formula & space group & system & theory & remark & highest-frequency Γ mode without LO–TO splitting [cm^-1] & lab value \\
\hline
intermetallic Mn$_{2}$FeSn & No. 216 & - & DFT (r2SCAN) & doubtful: the result may have an error that comes from the set-up or the analysis; without LO-TO splitting & 171 & - \\
CaYIr2 & P4/mmm & - & hybrid DFT (HSE06) & without LO-TO splitting & 275 & - \\
strontium platinum silicide (SrPt$_{3}$Si$_{2}$) & No. 191 & with the lattice vectors of SrPt$_{3}$Ga$_{2}$ & PET-MAD-S 1.6 (machine-learned potential) & without LO-TO splitting & 303 & - \\
Pd3FeAg2 & P4/mmm & - & HSEsol & without LO-TO splitting & 247 & - \\
LuScAs$_{2}$O$_{8}$ & No. 119 & under +1.5% shear between [001] and [100] & DFT (r2SCAN) & without LO-TO splitting & 916 & - \\
inverse spinel iron(II,III) oxide & - & P = 15 GPa & CHGNet 0.3.0 (machine-learned potential) & without LO-TO splitting & 679 & Fe3O4 (cubic inverse spinel, Fd-3m) at ambient pressure: highest zone-centre phonon = 668 cm⁻¹ (single crystal, Raman spectroscopy) \\
intermetallic Rh$_{2}$IrAl$_{3}$ & No. 123 & - & DFT (PBEsol) & without LO-TO splitting & 416 & - \\
zirconium titanium telluride (ZrTiTe$_{4}$) & No. 10 & - & HSE06+D3(BJ) & without LO-TO splitting & 281 & - \\
NaRuF6 & R-3, No. 148 & +1% isotropic strain within the (0001) plane & BLYP & doubtful: the cell may not be fully relaxed; without LO-TO splitting & 617 & - \\
TiZrSn2Bi2 & P4mm & - & hybrid DFT (HSE06) & without LO-TO splitting & 222 & - \\
calcium metagermanate perovskite & No. 62 & - & DFT (PBEsol) & without LO-TO splitting & 751 & - \\
calcium palladium copper phosphide (CaPdCuP$_{2}$) & No. 119 & - & PET-OMat-S (machine-learned potential) & without LO-TO splitting & 411 & - \\
barium strontium calcium telluride (Ba$_{2}$SrCaTe$_{4}$) & No. 10 & - & DFT (PBEsol) & without LO-TO splitting & 166 & - \\
tungsten nitride (W$_{3}$N) & No. 182 & - & DFT (r2SCAN) & without LO-TO splitting & 622 & - \\
Bi2GaO4F & C2/m & - & r2SCAN+D3(BJ) & without LO-TO splitting & 546 & - \\
zinc-blende ZnTe & - & under +4.5% shear between [001] and [110] & DFT (PBEsol) & without LO-TO splitting & 189 & unstrained ZnTe (zinc blende, F-43m): highest zone-centre phonon = 177 cm⁻¹ (single crystal, 300 K, off-resonance Raman) \\
Zn2Pb2SeSTe2 & Pm & - & PET-MAD-S 1.6 (machine-learned potential) & without LO-TO splitting & 279 & - \\
CoSn$_{2}$ (cobalt distannide) & No. 140 & - & PET-OMat-S (machine-learned potential) & without LO-TO splitting & 214 & - \\
intermetallic Lu$_{2}$PtAg & No. 123 & - & DFT (PBEsol) & without LO-TO splitting & 135 & - \\
intermetallic RuPt$_{2}$Al$_{4}$ & No. 166 & - & DFT (PBEsol) & without LO-TO splitting & 360 & - \\
MgCd4S3Te2 & I-4m2 & - & DFT (PBEsol) & without LO-TO splitting & 302 & - \\
MnB$_{4}$ (manganese tetraboride) & No. 58 & - & SevenNet-0 (machine-learned potential) & without LO-TO splitting & 1054 & - \\
hafnium titanium telluride (HfTiTe$_{4}$) & No. 10 & P = 1.5 GPa & optB88-vdW & without LO-TO splitting & 238 & - \\
magnesium titanium oxide (Mg$_{6}$TiO$_{8}$) & No. 225 & under uniaxial strain of -0.75% in the [001] direction & DFT (r2SCAN) & without LO-TO splitting & 673 & - \\
Mg$_{2}$Hf$_{2}$GeO$_{8}$ & No. 5 & - & r2SCAN+D3(BJ)-ATM & without LO-TO splitting & 701 & - \\
sodium rhodium sulfide (NaRhS$_{2}$) & No. 164 & - & DFT (PBEsol) & without LO-TO splitting & 327 & - \\
strontium zirconium aluminum oxide (Sr$_{2}$ZrAlO$_{6}$) & No. 225 & - & PET-OMAD-S (machine-learned potential) & without LO-TO splitting & 783 & - \\
GaAlB2N4 & R3m & - & DFT (r2SCAN) & without LO-TO splitting & 1162 & - \\
Ge$_{7}$Sn$_{9}$ & No. 156 & - & DFT (r2SCAN) & without LO-TO splitting & 251 & - \\
Ba4SbICl4 & Cm & +0.5% uniaxial strain along [010] & DFT (PBEsol) & without LO-TO splitting & 187 & - \\
intermetallic WRu$_{2}$Zn & No. 225 & P = 7.5 GPa & PET-OMat-S (machine-learned potential) & without LO-TO splitting & 248 & - \\
hafnium tungsten carbide (HfW$_{2}$C$_{2}$) & No. 71 & - & DFT (r2SCAN) & without LO-TO splitting & 681 & - \\